LaPtI in P3̄m1, No. 164, free-standing 2D crystal, 1 layer by HISS → conduction band minimum below the vacuum level 3.9 eV
Ti₂Ge in P4/nmm, No. 129, Mn incorporated on the Ti sublattice (5-fold site), 1 in 16 by AM05 → N(E) within ~0.4 eV of EF 0.912 states/eV per atom, spin polarization near the Fermi level 1.74 %, net spin magnetization integrated over the cell 3.311 μB, maximum site-projected spin moment 2.926 μB
Ba2Bi2O7 in Imma by optB88-vdW → calculated gap between the highest occupied and lowest unoccupied levels 0.085 eV
Ba₂Hf₃O₈ in C2/m, No. 12 by PBEsol → static dielectric constant 16
GeBi₄Te₇ in P3̄m1, No. 164, Mo incorporated on the Ge sublattice, 1 in 4 by PBEsol (remark: doubtful: the moment doesn't fit the electron count, so bands are partly filled on this k-mesh) → net spin magnetization integrated over the cell 3.688 μB, maximum site-projected spin moment 3.012 μB
alpha-copper(II) orthovanadate in P1̄, No. 2, Cr incorporated on the Cu sublattice (4-fold site), 1 in 6 by r2SCAN+rVV10 (remark: doubtful: the moment doesn't fit the electron count, so bands are partly filled on this k-mesh) → calculated widest band gap in the vicinity of the Fermi level 0.716 eV, calculated gap between the highest occupied and lowest unoccupied levels 0.000 eV [experiment: undoped Cu3V2O8 (P-1): band gap 2.18 eV (powder, diffuse reflectance)]
MgGa₁₂(001) slab in Im3̄, No. 204, 11.6 Å film by PBEsol → E_surf 0.6 J m-2
Nb₂WReSe₈ in Pmm2, No. 25, neutral Re on the Nb site (site 2 of 2), 24-atom cell by HSE06 → N(E) within ~0.4 eV of EF 0.173 states/eV per atom, spin polarization near the Fermi level 22.67 %, net spin magnetization integrated over the cell 1.482 μB, maximum site-projected spin moment 0.433 μB
MgZr₆Bi₂(101̄0) slab in P6̄2m, No. 189, 13.5 Å film by LDA → WF 3.3 eV
Ca₉In₄(101) slab in I4/m, No. 87, 9.8 Å film by r2SCAN → N(E) within ~0.2 eV of EF 0.672 states/eV per atom
Mo3WPt4 in Fmm2 by r2SCAN → N(E) within ~0.4 eV of EF 0.606 states/eV per atom, alloy formation enthalpy from the Pmma parent compounds MoPt and WPt -2.237 meV per atom
ScMnPt₂(100) slab in I4/mmm, No. 139, 4.1 Å film by r2SCAN → N(E) within ~0.2 eV of EF 0.468 states/eV per atom, spin polarization near the Fermi level -16.14 %, maximum site-projected spin moment 4.455 μB
A15 Ta₃Au, Nb incorporated on the Au sublattice, 1 in 8 by r2SCAN → lattice parameter a 5.217 Å, average nearest-neighbor distance at the 12-coordinate dopant site 2.894 Å, volume change per atom 0.368 %
Ag₃As₂O₈ in P1̄, No. 2, neutral Ag-site vacancy (4-fold site), 26-atom cell by r2SCAN → N(E) within ~0.4 eV of EF 0.264 states/eV per atom
Ti5Mo3C2N2 in C2, neutral Mo vacancy (next to 1 C and 2 N), 36-atom cell by HSEsol → N(E) within ~0.4 eV of EF 0.416 states/eV per atom
Si₅CGe₄(010) slab in Cm, No. 8, 7.5 Å film by HSE06 (remark: doubtful: it includes the strain energy of another functional's geometry) → E_surf 1.2 J m-2